## CuSbSnS₄ (Imma), Ti-on-Sn substitution (Ti_Sn), substituted fraction x = 1/4
LDA results
D(E) averaged from about 0.4 eV below to about 0.4 eV above EF: 0.262 states/eV per atom

## Au₈Pt₄Ca (C2/m)
r²SCAN+SOC results
D(E) averaged from about 0.4 eV below to about 0.4 eV above EF: 0.457 states/eV per atom

## Sc4AgAl3 (Pmmm)
HSEsol results
D(E) averaged from about 0.4 eV below to about 0.4 eV above EF: 0.472 states/eV per atom

## HfGe (Fm3̄m)
r²SCAN+SOC results
D(E) averaged from about 0.4 eV below to about 0.4 eV above EF: 0.207 states/eV per atom

## Al₂Ga₂YLa (P3̄m1), neutral La vacancy (V_La), simulation box of 24 atoms
OFR2 results
D(E) averaged from about 0.4 eV below to about 0.4 eV above EF: 0.574 states/eV per atom

## ZnCrTi₂ (P4/mmm)
r²SCAN results
D(E) averaged from about 0.4 eV below to about 0.4 eV above EF: 0.974 states/eV per atom

## Hf₃ScTe₈ (C2/m), neutral Sc-on-Hf antisite (Sc_Hf) (site 1 of 2), simulation box of 24 atoms
rVV10 results
remark: doubtful: a label or description may not fit the structure that was computed
D(E) averaged from about 0.4 eV below to about 0.4 eV above EF: 0.369 states/eV per atom

## In₃Se₄ (R3̄m), Ir-on-In substitution (Ir_In) (6-fold site), substituted fraction x = 1/12
HSEsol results
D(E) averaged from about 0.4 eV below to about 0.4 eV above EF: 0.202 states/eV per atom

## Sr2In7Ge (P-4m2), neutral Sr interstitial, 30-atom cell
r²SCAN results
D(E) averaged from about 0.4 eV below to about 0.4 eV above EF: 0.369 states/eV per atom

## Zn₇Pd (Fm3̄m), Mg-on-Zn substitution (Mg_Zn) (next to 12 Zn), substituted fraction x = 1/28
AM05 results
D(E) averaged from about 0.4 eV below to about 0.4 eV above EF: 0.248 states/eV per atom

## AlRu₄Hf₃ (R3̄m), neutral Al-on-Hf antisite (Al_Hf) (14-fold site), simulation box of 32 atoms
r²SCAN+SOC results
D(E) averaged from about 0.4 eV below to about 0.4 eV above EF: 0.451 states/eV per atom

## CaLa2CBi (P4/mmm), B substituting for C, 16.7% B
r²SCAN+SOC results
D(E) averaged from about 0.4 eV below to about 0.4 eV above EF: 0.512 states/eV per atom

## CuCo₇Nb₃Ti (R3m)
PBEsol results
D(E) averaged from about 0.4 eV below to about 0.4 eV above EF: 1.415 states/eV per atom

## Fe3Ge (Fm-3m)
LDA (VWN) results
D(E) averaged from about 0.4 eV below to about 0.4 eV above EF: 0.980 states/eV per atom
DOS spin polarization near EF: 4.37 %
largest local magnetic moment (spin contribution): 2.506 μ_B
measured: Fe3Ge (Pm-3m): ordered moment = 2.2 μB (for Fe, magnetization and Mossbauer spectroscopy)

## ZrPdIn5 (P4/mmm), neutral Zr-on-Pd antisite, 28-atom cell
PBEsol results
D(E) averaged from about 0.4 eV below to about 0.4 eV above EF: 0.497 states/eV per atom

## Ni₂La₂GeAs (P6̄m2)
r²SCAN+SOC results
D(E) averaged from about 0.4 eV below to about 0.4 eV above EF: 0.657 states/eV per atom